According to r2SCAN hyperfine tensors in a cluster-correlation expansion, NV⁻ in 3C-SiC ([¹³C] = 1.1%, [²⁹Si] = 3.7%) has a Ramsey coherence time T_2* of 0.532 µs and a Hahn-echo decay time of 1.60 ms.
According to r2SCAN+rVV10, MnICl [#156] has an energy cost of exfoliation per unit area (ΔE_exf) of 12.9 meV/Å².
According to DFT (PBE), the Si dimer terminated by Br on the left atom and NH₂ on the right at a strain of +2% has an energy cost of strain and steric crowding of -0.03 eV per dimer and an ionization potential of 4.64 eV.
When ThAs2 (P4/nmm) is measured, the volume is 23.86 Å³/atom (diffraction). At the DFT (PBE) level, ThAs2 [P4/nmm] shows a mean atomic volume of 24.2 Å³ per atom.
According to DD-r2SCANH with spin-orbit coupling, TaO₅As [#29] has a DD-r²SCANH direct–fundamental gap difference E_g,dir − E_g of 0.00 eV.
According to DFT (PBE), Rh₅NbCsAs₂ [#123] has a formation energy per atom of -0.56 eV atom⁻¹.
According to VASP (HSE06 on PBE+U geometries), the C impurity in Al₆Ga₃₀N₃₆ has a transition level referenced to the VBM of 1.084 eV, an energy barrier for hole capture of 0.233 eV, a base-10 logarithm of the hole capture coefficient of -7.26 cm³/s and a DLTS peak temperature T_m of 494 K.
According to the learned potential PET-MAD, at its own relaxed structure and not DFT's, Au₄ThRb [#191] has a mean atomic volume of the MLFF-optimized structure of 27.76 Å³ per atom, a formation energy from a machine learning potential at its own optimized geometries of -0.578 eV atom⁻¹ and a ΔE_MLIP vs. competing phases (all phases MLIP-relaxed) of 8 meV per atom.
At the DFT (r2SCAN) level, Tb2Al3C3H2 [R3m] (remark: 4f moments left out) shows a maximum on-site magnetic moment of 0.04 Bohr magnetons, a magnetization of 0.04 T and an absolute spin polarisation at the Fermi level of 52 %.
According to r2SCAN+rVV10, Pt₃CaB [#221] has a formation energy per atom of -0.63 eV atom⁻¹.
According to DFT (r2SCAN), Mg4Cu3As4 [P-42m] has a formation energy with respect to competing phases of 26 meV per atom.
At the VASP (mBJ) level, the Ga₃InAs₄ system at a strain level of +1 percent shows a log10 of the phononless electron Auger coefficient of -30.23 cm⁶/s, a log10(direct Auger coefficient C_p) of -28.64 cm⁶/s and a height of the lowest X or L valley of 0.471 eV.